{"compound": "HfTaC2", "space_group": "P-4m2, no. 115", "method": "PET-OMat-S (machine-learned potential)", "lowest zone-centre optic mode frequency (negative when imaginary) [cm-1]": 121.4}
{"compound": "La2PN", "space_group": "P4/mmm, no. 123", "system": "with the lattice vectors of Y2PN", "method": "PBE", "elastic stiffness constant C13 [GPa]": 80.13, "elastic stiffness constant C33 [GPa]": 363.9, "elastic stiffness constant C44 [GPa]": 30.51, "Poisson's ratio (Hill)": 0.347, "isotropic aggregate VP [km s⁻¹]": 5.957, "polycrystalline transverse sound velocity [km s⁻¹]": 2.885}
{"compound": "K2CdSe2O6", "space_group": "R-3m, no. 166", "system": "under biaxial strain of -1% in the (0001) plane", "method": "PBE", "energy relative to the unstrained structure [meV per atom]": 1.452, "half-trace of the in-plane stress tensor (compression negative) [GPa]": -1.189}
{"compound": "V2O2Se", "space_group": "I41md", "system": "at 3 GPa", "method": "rSCAN", "net magnetization [Bohr magnetons per atom]": 0.63}
{"compound": "LaLuAl2O6", "space_group": "Fm-3m, no. 225", "method": "PBEsol", "cell volume per atom [Å³/atom]": 10.3}
{"compound": "TiSnS4", "space_group": "P3m1, no. 156", "method": "PBE+D3(BJ)", "calculated Eg (direct) [eV]": 0.575}
{"compound": "CoSb", "space_group": "P6_3/mmc, no. 194", "system": "with the lattice vectors of CoAs", "method": "r²SCAN", "average nearest-neighbor distance [Å]": 2.388, "mean distance between the antimony site and the 6 closest atoms [Å]": 2.388}
{"compound": "ZnO", "space_group": "P6_3/mmc, no. 194", "method": "PBE+D3(BJ)", "remark": "doubtful", "cell volume per atom [Å³/atom]": 14.0, "observed": "ZnO (P63mc): volume = 11.90 Å³/atom (298 K, diffraction)"}
{"compound": "Mg3Zn5O8", "space_group": "P3m1, no. 156", "system": "[11-20], [0001] shear strain component = +1.5%", "method": "PBEsol", "hole conductivity effective mass (directional harmonic mean) [mₑ]": 0.910, "energy relative to the unstrained structure [meV per atom]": 0.321, "tangential stress [GPa]": 0.611}
{"compound": "MgZnO2", "space_group": "R3m, no. 160", "system": "under biaxial strain of +2.4% in the (0001) plane", "method": "TPSS", "calculated band gap Eg [eV]": 1.66, "observed": "Mg0.5Zn0.5O (alloy): band gap = 4.5 eV (film, metastable solid solution)"}
{"compound": "NiAgCu2", "space_group": "P-3m1, no. 164", "method": "PET-OMat-S (machine-learned potential)", "lowest zone-centre optic mode frequency (negative when imaginary) [cm-1]": 61.27}
{"compound": "V2CN", "space_group": "P4/mmm, no. 123", "system": "under biaxial strain of -0.8% in the (110) plane", "method": "PET-OMat-S (machine-learned potential)", "energy relative to the unstrained structure [meV per atom]": 2.428, "half-trace of the in-plane stress tensor (compression negative) [GPa]": -5.596}
{"compound": "Co2FeCd", "space_group": "P4/mmm, no. 123", "method": "PBEsol", "cell volume per atom [Å³/atom]": 12.7}
{"compound": "fcc Pd", "method": "PBEsol", "elastic stiffness constant C44 [GPa]": 78.85, "observed": "C44 = 70.77 GPa (single crystal, 220 K)"}
{"compound": "MgS2", "space_group": "R-3m", "system": "+1.5% shear strain between [0001] and [1-100]", "method": "GW (G0W0@PBE)", "calculated Eg (direct) [eV]": 2.487}
{"compound": "Cs6Ba3FeSb4", "space_group": "P63/mmc", "method": "PBE", "length of lattice vector a [Å]": 11.15, "c-axis lattice parameter [Å]": 11.66}
{"compound": "MgZnZr4O10", "space_group": "Amm2, no. 38", "method": "PBE", "lowest zone-centre optic mode frequency (negative when imaginary) [cm-1]": 38.15}
{"compound": "YLuAl2O6", "space_group": "P-3m1, no. 164", "system": "biaxially strained by -3.6% in the (0001) plane, cell otherwise fixed", "method": "r²SCAN", "calculated band gap Eg [eV]": 4.99}
{"compound": "MgZn4Se3Te2", "space_group": "R3m, no. 160", "method": "PET-OMat-S (machine-learned potential)", "formation energy from the elements [eV/atom]": -0.70}
{"compound": "Mg2Zn4SSe5", "space_group": "P3m1, no. 156", "system": "under biaxial strain of +1.6% in the (0001) plane", "method": "HSE06@PBE", "calculated band gap Eg [eV]": 2.43}
{"compound": "ZrSn3S8", "system": "nanosheet, under an in-plane biaxial strain of -1.2%", "method": "PET-MAD-S 1.6 (machine-learned potential)", "energy relative to the unstrained structure [meV per atom]": 3.315, "average in-plane stress (tensile positive) [N/m]": -1.152}
{"compound": "double perovskite Ba2CaWO6", "space_group": "Fm-3m, no. 225", "method": "PET-OMat-S (machine-learned potential)", "cell volume per atom [Å³/atom]": 15.5, "observed": "Ba2CaWO6 (I4/m): volume = 14.76 Å³/atom (diffraction)"}
{"compound": "HfWO5", "space_group": "I4mm, no. 107", "system": "at 10 gigapascals", "method": "PBE", "ΔV/V0 [%]": -8.011}
{"compound": "TlGaSe2", "space_group": "I222, no. 23", "method": "HSE06@PBE", "calculated Eg (direct) [eV]": 1.093}
{"compound": "MnNiAs2", "space_group": "P-3m1", "system": "-3.6% biaxial strain in the (0001) plane, other dimensions held", "method": "MACE-MPA-0 (machine-learned potential)", "remark": "not the ground state; doubtful: it relaxed to a cell whose proportions differ from the given one's by over 8%", "energy relative to the unstrained structure [meV per atom]": 29.49, "half-trace of the in-plane stress tensor (compression negative) [GPa]": -7.815}
{"compound": "PdHgPb4", "space_group": "I422, no. 97", "system": "uniaxial strain ∥ [001]: +1%", "method": "optB88-vdW", "near-Fermi-level density of states (DOS, window half-width ≈ 0.2 eV) [states/eV per atom]": 0.414, "energy relative to the unstrained structure [meV per atom]": 0.376, "stress along the uniaxial loading direction (positive for tension) [GPa]": 0.424}
{"compound": "full-Heusler VCo2Si", "method": "PBEsol", "near-Fermi-level density of states (DOS, window half-width ≈ 0.2 eV) [states/eV per atom]": 1.166, "average Fermi velocity [10⁵ m/s]": 1.818, "spin polarization P close to the Fermi level [%]": 15.88, "max. atomic spin moment ms [μB]": 0.975}
{"compound": "PbSrTi2O6", "space_group": "P4mm, no. 99", "method": "SevenNet-0 (machine-learned potential)", "lowest zone-centre optic mode frequency (negative when imaginary) [cm-1]": -76.23}
{"compound": "InGaAs2", "space_group": "P3m1, no. 156", "system": "biaxially strained by +1.5% in the (11-20) plane, cell otherwise fixed", "method": "PBEsol", "average nearest-neighbor distance [Å]": 2.535, "shortest center-to-vertex distance in the In coordination polyhedron [Å]": 2.607, "first-shell In bond distance (max.) [Å]": 2.669}
{"compound": "nitratine (NaNO3)", "space_group": "R-3c, no. 167", "system": "under biaxial strain of -3% in the (0001) plane", "method": "RPBE", "calculated Eg (direct) [eV]": 3.327}
{"compound": "PdCoSi4", "space_group": "P4/mmm, no. 123", "system": "under biaxial strain of +2.25% in the (001) plane", "method": "PET-OMAD-S (machine-learned potential)", "remark": "without LO-TO splitting", "maximum zone-center phonon frequency (no LO-TO splitting) [cm-1]": 392}
{"compound": "Zr2SSe3", "system": "nanosheet, with the lattice vectors of Mo2SSe3", "method": "PBE", "average nearest-neighbor distance [Å]": 2.534, "z_max − z_min of the atomic positions [Å]": 3.699, "mean distance between the zirconium site and the 6 closest atoms [Å]": 2.619}